With G0W0 from r2SCAN, we obtain for ordered Mg₀.₂Cd₀.₈S (space group I4̄, No. 82) a computed target G0W0 bandgap for the scissors-shifted spectrum of 2.91 eV and a computed QP gap at the G0W0 level of 2.91 eV.

Calculations on Cd₂MgTe₃ (space group Cc, No. 9) (gap: G0W0, wavelength: 248, thickness: 500) with G0W0 from r2SCAN yield a computed target G0W0 bandgap for the scissors-shifted spectrum of 2.45 eV.

With G0W0 from r2SCAN, we obtain for SbAsTe₃ (space group C2/m, No. 12) a computed target G0W0 bandgap for the scissors-shifted spectrum of 0.77 eV and a computed QP gap at the G0W0 level of 0.77 eV.

Calculations on LiGaS2 (space group Pna21) (gap: G0W0, wavelength: 589, thickness: 500) with G0W0 from r2SCAN yield a computed target G0W0 bandgap for the scissors-shifted spectrum of 4.90 eV. Experimentally, it has an optical gap of 4.02 eV (at 80 K, from a Tauc plot of absorption, on a single crystal).